DFT results

crystal	symmetry	case	experiment	method	calculated band gap [eV]
PdNiGe	P4/nmm	-	-	HSE06 hybrid DFT	0.00
Nowotny–Juza lithium zinc nitride	-	-	band gap = 1.98 eV (photoacoustic spectroscopy)	rSCAN	1.07
ZnAg2Cu2	I4/mmm	fixed Pd2Ag2Zn cell	-	HSE06 hybrid DFT	0.00
RhTa5	P4/mmm	-	-	HSE12	0.00